Computed values

PbSiC<sub>2</sub> in P-4m2, germanium-for-silicon substitution, site fraction 1/8 | DFT-PBE | lattice constant a: 3.398 Å | lattice constant c: 4.930 Å | mean distance from the doped site to its 4 nearest neighbours: 2.042 Å | change in volume per atom: 0.998 %
intermetallic CaAg in Cmcm | DFT-PBEsol | lattice constant a: 4.045 Å | lattice constant b: 11.13 Å | lattice constant c: 4.600 Å | density: 4.744 g/cm³ | mean distance to the nearest neighbour: 2.974 Å | shortest distance between two atoms: 2.817 Å; vs experiment: a = 4.058, b = 11.457, c = 4.654 Å (diffraction, on the paper's own axes)
SnMg<sub>2</sub>SiO<sub>6</sub> in R3 | DFT-PBEsol | bulk modulus: 168 GPa
SnCs<sub>4</sub>GeI<sub>11</sub>Cl in Cm | DFT (LDA) | computed band gap: 0.00 eV
RuRhO<sub>4</sub> (ruthenium rhodium oxide) in P2<sub>1</sub>/c, arsenic-for-oxygen substitution (next to 2 Rh and 1 Ru), 12.5% As-doped | DFT-PBE | density of states within about 0.4 eV of the Fermi level: 0.523 states/eV per atom
AgCuAl2, (110) film, about 8 Å thick, with Au for the outermost Ag | DFT-PBEsol | computed band gap: 0.00 eV
2H-silicon carbide (10-10) surface, 8.0 Å film with H-terminated surfaces | HSE06@PBE | computed band gap: 3.99 eV; vs experiment: bulk SiC (2H, P63mc): band gap = 3.3 eV (298 K, indirect, approximate)
lithium arsenide (111) surface in Pm-3m, 11.4-Å-thick slab | RPBE | work function: 3.68 eV
hexagonal lanthanum oxide (0001) surface, 12.1-Å-thick slab | DFT (LDA) | surface energy: 0.96 J/m²
HfTa<sub>2</sub>Si<sub>6</sub> (hafnium tantalum silicide) in C222, (001) facet, 13.3-Å-thick slab | DFT (LDA) | density of states within about 0.2 eV of the Fermi level: 0.513 states/eV per atom
In4TeSeS2 in Pm, two-dimensional (2D) nanosheet, 2-layer stack | r2SCAN+D3(BJ) (remark: doubtful) | electron affinity: 4.77 eV
BeZnO2 in I-42d, (110) surface, 6.1 Å film | DFT-PBE | electron affinity: 3.59 eV
YScAl<sub>4</sub>N<sub>6</sub> (yttrium scandium aluminum nitride) in Cm, neutral lithium at an interstitial site, supercell size: 36 atoms, reference: pure elements | RPBE (remark: doubtful: it includes the strain energy of another functional's geometry) | formation energy: 2.50 eV
monoclinic aluminum niobate (001) surface, 12.3-Å-thick slab | DFT-PBEsol | ionization energy: 6.91 eV
beta-Ga2O3 in C2/m, (100) surface, 11.9 Å film | DFT (LDA) | computed band gap: 2.27 eV; vs experiment: bulk Ga2O3 (β, C2/m): optical gap = 4.7 eV (single crystal, (100) face, UV transmission)
Li2GaAlO4 in C2/m | DFT-PBE | electron effective mass: 0.47 electron masses
nickel monosilicide (010) surface in Pmmn, 14.7-Å-thick slab | MACE-MPA-0 (machine-learned potential) (remark: doubtful) | surface energy: 1.66 J/m²
LiNb<sub>2</sub>O<sub>5</sub> (lithium niobium oxide) in Pmmn, (010) facet, 12.1-Å-thick slab | DFT-PBE (remark: doubtful: it includes the strain energy of another functional's geometry) | surface energy: 0.48 J/m²
CaSrPBr (110) surface in P4/mmm, 12.3-Å-thick slab | DFT-PBEsol | electron affinity: 2.88 eV
Sc<sub>2</sub>AlN<sub>3</sub> (scandium aluminum nitride) in Cmc2<sub>1</sub>, boron-for-aluminum substitution, site fraction 1/6 | DFT-PBEsol | lattice constant a: 10.69 Å | lattice constant b: 6.041 Å | lattice constant c: 4.493 Å | mean distance from the doped site to its 4 nearest neighbours: 1.768 Å | change in volume per atom: -0.291 %
Mo<sub>2</sub>W<sub>2</sub>TeS<sub>3</sub>Se<sub>4</sub> in Pm | r2SCAN+D3(BJ) | formation energy: -0.73 eV per atom
mercury telluride in P3<sub>2</sub>21 | HSE06@PBE | computed band gap: 0.85 eV; vs experiment: HgTe (F-43m): band gap = 0.0 eV (300 K)
SrSbSe3 in R-3, sheet, 1 layer | rev-vdW-DF2 | electron affinity: 4.77 eV
Ti<sub>2</sub>NbVN<sub>4</sub> (titanium niobium vanadium nitride) in Pmmm, hydrogen-for-nitrogen substitution (next to 2 Nb and 4 Ti), 6.25% H-doped | DFT-r2SCAN | density of states within about 0.4 eV of the Fermi level: 0.548 states/eV per atom
LiInO2 in R-3m, (11-20) surface, 7.9 Å film | DFT-PBEsol | computed band gap: 1.44 eV; vs experiment: LiInO2 (I41/amd): optical gap = 4.0 eV (from a Tauc plot, at an unstated temperature, by diffuse reflectance, on a powder)
In6Al2Sb5As3 in C2 | MACE-MPA-0 (machine-learned potential) | longitudinal speed of sound in a polycrystal: 3.730 km/s | transverse speed of sound in a polycrystal: 1.944 km/s | elastic Debye temperature: 204.2 K
ScSbSe<sub>2</sub>Te, ultrathin sheet | DFT-PBE (remark: doubtful) | electron affinity: 3.98 eV
face-centered cubic ruthenium (110) surface, 9.4-Å-thick slab | DFT-PBE | surface energy: 2.83 J/m²
3R-molybdenum disulfide | LDA (VWN) | hole mass (harmonic mean over directions): 0.675 m_e; vs experiment: MoS2 (2H, P63/mmc): hole mass = 0.8 m_e (in the basal plane, 20 K, ARPES)
CuPt-ordered GaInSb<sub>2</sub> in R3m, neutral indium-site vacancy, 28-atom host supercell | DFT-PBE | mean outward shift of the defect site's first shell of neighbours: -0.441 Å | largest shift of a host atom: 0.530 Å
Sn<sub>2</sub>GeSeTe<sub>2</sub> in P3m1, neutral tin-site vacancy (next to 6 Te), 24-atom host supercell | DFT-r2SCAN | mean outward shift of the defect site's first shell of neighbours: -0.036 Å | largest shift of a host atom: 0.390 Å
L10 NiFe in P4/mmm | SCAN | magnetic moment: 1.77 μB per atom; vs experiment: NiFe (alloy, Fm-3m): saturation moment per atom = 1.64 μB (magnetic induction)